Within HSE06, corrected for spin-orbit coupling, K2Sn2S5 (space group C2/c) is found to have a computed minimum direct band gap of 2.65 eV.
Within PBE+D3, chromium(II) orthosilicate (space group Fddd) (remark: D3 may have made this false) is found to have a volume of 10.8 Å³ per atom. As measured, it has a volume of 10.89 Å³/atom (diffraction).
Fe4O5 (space group Cmcm) was studied in B3LYP (remark: perhaps far from converged in the k-mesh), where its elastic constant C33 equals 244 GPa, its elastic constant C44 equals 73.5 GPa and its elastic constant C66 equals 65.6 GPa.
Within DFT-r2SCAN, BST50 (space group Fm-3m) is found to have an E_coh of 6.44 eV atom⁻¹.